DFT results

| crystal | space group | case | functional | remark | result | measured |
|---|---|---|---|---|---|---|
| tetragonal Ba1 Ca1 O6 Zr2 | P4/mmm, #123 | - | HSE06@PBE | - | theoretical E_gap 5.2 eV | - |
| orthorhombic As1 Ga4 P3 | Amm2, #38 | - | DFT (LDA) | - | lattice parameter a 3.854 Å; cell length b 7.708 Å; lattice constant c 10.89 Å; crystal density 4.584 g/cm^3; avg. NN distance rNN 2.347 Å | - |
| rhombohedral Hf1 Mn2 O6 Ti1 | R3, #146 | - | DFT-PBE | - | cell volume per atom 12 Å^3/atom | - |
| α-ferric oxide | R-3c, #167 | biaxial ε∥ = +3%, (0001) plane | MACE-MPA-0 (machine-learned potential) | - | cell volume per atom 11 Å^3/atom | unstrained Fe2O3 (R-3c): volume = 10.06 Å³/atom (diffraction) |
| Mg7ZnO8 | P2/m | -1.5% biaxial strain in the (010) plane | MACE-MPA-0+D3(BJ) (machine-learned potential) | - | energy difference ΔE with respect to the unstrained lattice 4.936 meV per atom; average in-plane stress (tensile positive) -5.734 GPa | - |
| monoclinic magnesium orthosilicate | C2/m, #12 | pressure: 7.5 GPa | HSE06@PBE | - | theoretical E_gap 6.8 eV | Mg2SiO4 (forsterite, olivine, Pnma) at ambient pressure: band gap = 8.8 eV (approximate) |
| tetragonal Pb1 Se2 Sn1 | P4mm, #99 | - | rev-vdW-DF2 | - | crystal density 7.180 g/cm^3; avg. NN distance rNN 2.920 Å; lattice parameter a 5.233 Å; mean distance between the selenium site and the 4 closest atoms 2.947 Å | - |
| tetragonal Mg6 N2 P1 Sb1 | P4/mmm, #123 | uniaxial strain ε = -2.4% along [110] | DFT-PBEsol | - | cell volume per atom 15 Å^3/atom | - |
| cubic Ni2 Pd1 Sn1 | Fm-3m, #225 | at the lattice parameters of Ni2CuSn | DFT-r2SCAN | - | D(E) averaged from about 0.2 eV below to about 0.2 eV above EF 0.512 states/eV per atom; avg. Fermi velocity vF 6.499 10⁵ m/s; maximum atom-resolved spin moment 0.000 μB | - |
| rhombohedral Ge1 Si4 | R3m, #160 | - | DFT-PBEsol | - | lattice parameter a 3.872 Å; lattice constant c 47.37 Å; crystal density 2.996 g/cm^3; avg. NN distance rNN 2.359 Å; minimum distance from Si to its nearest neighbors 2.347 Å; longest Si–X distance (X = first-shell neighbor) 2.401 Å | - |
| trigonal Al2 C1 S1 | P3m1, #156 | - | DFT-PBEsol | without LO-TO splitting | highest Γ-point phonon frequency 727 1/cm | - |
| tetragonal Nb1 O9 Sr3 Zr2 | P4/mmm, #123 | - | DFT-PBE | - | crystal density 5.329 g/cm^3; avg. NN distance rNN 2.228 Å; lattice parameter a 4.135 Å; lattice constant c 12.43 Å; mean distance between the zirconium site and the 6 closest atoms 2.079 Å | - |
| SiGe | Pmma | +3.6% shear strain between [010] and [100] | GFN1-xTB (tight binding) | without LO-TO splitting | highest Γ-point phonon frequency 434 1/cm | Si0.5Ge0.5 (diamond-type random alloy, Fd-3m): highest zone-centre phonon = 490 cm⁻¹ (film, 300 K, Raman scattering) |
| Bi1 Ge1 Sc1 Se4 | - | freestanding sheet | DFT-HSE06 | doubtful | VBM depth below vacuum 6.6 eV | - |
| monoclinic Pb1 S1 Se1 Sn1 | Pm, #6 | uniaxial strain ε = -1.5% along [010] | GW (G0W0@PBEsol) | - | theoretical E_gap 0.7 eV | - |
| trigonal Al2 Ga1 N3 | P3m1, #156 | - | DFT-PBEsol | - | εs 9 | - |
| cubic Rb4 Se4 Zr1 | P-43m, #215 | biaxial ε∥ = +2%, (110) plane | PET-OMat-S (machine-learned potential) | - | energy difference ΔE with respect to the unstrained lattice 2.089 meV per atom; average in-plane stress (tensile positive) 0.406 GPa | - |
| rhombohedral Al1 Ga2 In1 Sb4 | R3m, #160 | biaxial ε∥ = +1%, (11-20) plane | DFT-PBE | - | lattice parameter a 4.502 Å; lattice constant c 44.27 Å; crystal density 4.965 g/cm^3; avg. NN distance rNN 2.729 Å; minimum distance from Al to its nearest neighbors 2.720 Å; longest Al–X distance (X = first-shell neighbor) 2.743 Å | - |
| WMoN2 | P-6m2 | +5.4% shear strain between [11-20] and [0001] | DFT-PBEsol | - | D(E) averaged from about 0.2 eV below to about 0.2 eV above EF 0.454 states/eV per atom | - |
| rhombohedral Ge1 Hg1 Ir4 Mn2 | R-3m, #166 | - | DFT-r2SCAN | - | cell volume per atom 15 Å^3/atom | - |
| cubic CsO4Cl | - | - | DFT (LDA) | - | min. optical phonon freq. at Γ (imag. as negative) 70.32 1/cm | - |
| orthorhombic Ge1 O8 Si3 | Pmm2, #25 | - | PW91 | doubtful: it includes the strain energy of another functional's geometry | formation energy per atom -2.4 eV/atom | - |
| trigonal Al1 Ta1 | P3m1, #156 | - | DFT-PBEsol | - | D(E) averaged from about 0.2 eV below to about 0.2 eV above EF 0.726 states/eV per atom | - |
| orthorhombic-II hafnium oxide | - | - | PET-OMAD-S (machine-learned potential) | - | cell volume per atom 10 Å^3/atom | HfO2 (P21/c): volume = 11.53 Å³/atom (diffraction) |